DFT results

HSE06 predicts that VFe2O5 (C2/c) has an average altermagnetic splitting ⟨ΔE⟩ from HSE06 of 0.240 eV.
r2SCAN predicts that AlPt2Li (I4/mmm) has a G of 82 GPa and an elastic modulus of 212 GPa.
r²SCAN+DMFT at 600 K with a fixed double counting, paramagnetic predicts that Sn2Fe4NbTi (P4/mmm) (double counting: fixed, bands: r2scan, kelvin: 600) has an Eg (DMFT, paramagnetic) of 0.0 eV, a max. long-lived local moment mz (DMFT, PM phase) of 0.61 μ_B and a maximum root-mean-square z component of the instantaneous local moment in DMFT of 1.78 μ_B.
r2SCAN predicts that the Ga4Mg7(20-21) surface (P-6m2) has a γ_surf of 0.75 J/m2.
r²SCAN+U predicts that Fe3Mg8Cu9Sb4O27 (P1) has a G of 53 GPa and an elastic modulus of 141 GPa.
r2SCAN gives the (112) surface of SrCaVWO6 (P-1) a γ_surf of 1.36 J/m2.
r²SCAN+U gives Ni2WO6 (Pbcn) a formation energy per atom of -1.44 eV atom⁻¹.
r2SCAN predicts that the Be4ZrC3(0001) surface (R-3m) has a γ_surf of 1.79 J/m2.
r2SCAN predicts that TcMoBa2O6 (Fm-3m) has an average volume per atom of 13.2 Å³ per atom.
r²SCAN+rVV10 gives HfMn2Se4 (P-3m1) a formation energy per atom of -1.10 eV atom⁻¹.
r2SCAN predicts that Co2B (I4/mcm) has a maximum local magnetic moment of 1.43 μ_B, a Fermi-level spin polarization magnitude of 47 % and a FM stabilisation energy against the most favourable competing order of 46 meV per magnetic atom. Measurements on Co2B (I4/mcm) find an ordered moment of 0.8 μB (tetragonal CuAl2-type, for Co).
r²SCAN+DMFT at 600 K with a fixed double counting gives Co4Ge (I4/m) (double counting: fixed, bands: r2scan, kelvin: 600) a magnetic-ion character at the poorer band edge in DMFT, set to 0 if gapless or if a wide band determines the gap of 0.00 %.
r²SCAN+rVV10 predicts that Zn2MnWS6 (Pc) has a density of 4.72 g/cm^3, a decomposition energy (negative if stable) of 98 meV per atom and an atomisation energy per atom of 4.17 eV atom⁻¹.
r2SCAN predicts that ReNaSiO6 (P2_1) has a magnetization M of 0.00 μB per atom.
r2SCAN gives the Ti2Hf2C3(101) surface (C2/m) a γ_surf of 2.08 J/m2.
r2SCAN gives AlB2-type TaB2 a formation energy per atom of -0.68 eV atom⁻¹. As measured, it has a formation enthalpy of -209.3 kJ/mol (298 K).
r2SCAN gives Ta5B3 (I4/mcm) an average volume per atom of 13.1 Å³ per atom.
r²SCANh gives rutile-type FeO2 a magnetization M of 0.00 μB per atom.
PET-MAD, harmonic, on a structure that the potential relaxed and DFT didn't predicts that HgGa2S2 (Pnnm) has a frequency of the softest zone-centre optic mode with a machine-learning interatomic potential (negative when imaginary) of 35 cm⁻¹, a highest Γ-point phonon frequency without LO-TO splitting (machine-learning potential) of 348 cm⁻¹, a lowest cell-doubling zone-boundary phonon frequency (MLIP, imaginary modes shown as negative) of 19 cm⁻¹, a frequency of the most unstable phonon mode with a machine-learned interatomic potential (negative, or 0 if all modes are stable) of 0 cm⁻¹, a highest phonon wavenumber calculated with a machine-learning force field of 348 cm⁻¹ and a first moment of the normalised phonon DOS from a machine-learned potential of 181 cm⁻¹.
r²SCAN+U predicts that Zr2NiO5 (C2/c) has a density of 6.43 g/cm^3 and a decomposition energy (negative if stable) of 49 meV per atom.
r2SCAN predicts that Lu2Ta3ReRu8OsSn5 (P1) has a G of 118 GPa and an elastic modulus of 299 GPa.
r2SCAN predicts that VScGe (P4/nmm) has a formation energy per atom of -0.69 eV atom⁻¹.
HSE06 gives NiS (P6_3/mmc) a computed Eg of 1.90 eV. Measurements on NiS (hexagonal NiAs-type, low-temperature phase, P63/mmc) find a band gap of 0.15 eV (single crystal, optical reflectivity).
r²SCAN+U gives NiCuLu2O5 (Pmc2_1) a formation energy per atom of -2.44 eV atom⁻¹.